Computed values

| compound | space group | system | method | remark | result | lab value |
|---|---|---|---|---|---|---|
| ordered Hf0.5Ti0.5Si0.5Ge0.5O4 | I-4m2, no. 119 | - | DFT-PBE | - | harmonic mean of the directional hole effective masses 2.483 m_0 | - |
| SbAsP2Cl2 | P-6m2, no. 187 | - | PBE+D3(BJ) | - | formation enthalpy 0.1 eV/atom | - |
| alpha-elemental tin | - | - | DFT-PBE | - | density 5.397 g/cc; mean nearest-neighbour distance 2.873 Å; a-axis lattice constant 6.636 Å; mean Sn-site bond distance (CN = 4) 2.873 Å | density = 5.75 g/cm³ (grey, diamond, 298 K), a = 6.489 Å (α) |
| VPO5 | C2/c | - | DFT-PBEsol | - | a-axis lattice constant 7.144 Å; cell parameter along the b axis 7.268 Å; lattice constant c 6.987 Å; density 3.382 g/cc; mean nearest-neighbour distance 1.611 Å; interaxial angle β in the conventional cell 118.8 deg | - |
| Zr2SnPtSe8 | - | 2D sheet | LAK | - | ionisation energy 5.7 eV | - |
| L21 MnNi2Sn | - | - | r2SCAN+rVV10 | - | formation enthalpy -0.3 eV/atom | formation enthalpy = -119 kJ/mol, or -0.308 eV per atom (give or take 0.03, by high-temperature direct reaction calorimetry) |
| InBi (indium monobismuthide) | P4/nmm, no. 129 | +1.5% biaxial strain in the (001) plane | DFT-PBE | doubtful: the k-mesh, or the interpolation on it, may be too coarse | Fermi-surface average of vF 6.185 10⁵ m/s | - |
| TaNbS5 | P2/m, no. 10 | - | DFT (r2SCAN) | - | mean radius of the first coordination shell around the sulfur site 2.442 Å | - |
| stannite CZGSe | I-42m, no. 121 | - | DFT (r2SCAN) | - | volume per atom 22 A^3/atom | volume = 21.73 Å³/atom (diffraction) |
| MnVBi2 | P-3m1, no. 164 | - | DFT-PBE | - | formation enthalpy 0.3 eV/atom | - |
| SnSe2 | I-42d | on the lattice of GeSe2 | DFT-PBE | - | C33 28.76 GPa; C44 18.93 GPa; Voigt-Reuss-Hill Poisson ratio ν_VRH 0.349; polycrystalline longitudinal sound velocity 2.441 km s⁻¹; vt (polycrystal) 1.176 km s⁻¹; Debye temperature ΘD from the average sound velocity 127.2 K | unstrained SnSe2 (1T, CdI2-type, P-3m1): Debye temperature = 180 K (powder, calorimetric, low-temperature heat capacity) |
| Sr2FeI6 | Fm-3m | - | DFT (LDA) | - | volume per atom 32 A^3/atom | - |
| 2H-tungsten(IV) selenide | - | +1% biaxial strain in the (0001) plane, other dimensions held | GLLB-SC | - | effective mass of electrons 0.49 m_0 | - |
| face-centered cubic iridium | - | - | DFT-PBE | - | volume per atom 14 A^3/atom | volume = 14.15 Å³/atom (diffraction) |
| ordered Na0.5Li0.5TaO3 | R3, no. 146 | -1.5% uniaxial strain along [11-20] | DFT-PBE | - | calculated Eg (direct) 3.369 eV | - |
| CdHf5 | P-62m, no. 189 | - | DFT-PBE | - | calculated bandgap 0.0 eV | - |
| GeF2 (germanium(II) fluoride) | P2_12_12_1, no. 19 | - | rev-vdW-DF2 | - | calculated Eg (direct) 4.396 eV | - |
| Ba3ZrRuSnO9 | Amm2, no. 38 | - | TPSS | - | calculated bandgap 0.0 eV | - |
| Ti4C3N | Pm-3m, no. 221 | - | DFT (LDA) | - | formation enthalpy -1.3 eV/atom | - |
| TiZrO4 | R-3m | - | CHGNet 0.3.0 (machine-learned potential) | - | volume per atom 10 A^3/atom | - |
| Ga4PN3 | P-43m, no. 215 | - | PBE+D3(BJ) | - | lowest zone-center optical phonon frequency (negative if imaginary) 160.8 cm-1 | - |
| ordered Ge0.125Si0.875 | R3, no. 146 | - | DFT-PBEsol | - | N(E) within ~0.2 eV of EF 0.128 states/eV per atom | - |
| InGaS2 | R3m | on the lattice of InGaSe2 | r2SCAN+rVV10 | - | calculated Eg (direct) 0.947 eV | - |
| HfZrO4 | Pc | +1% uniaxial strain along [100] | MACE-MPA-0+D3(BJ) (machine-learned potential) | - | energy difference ΔE with respect to the unstrained lattice 0.743 meV atom⁻¹; tension-positive uniaxial stress 2.062 GPa | - |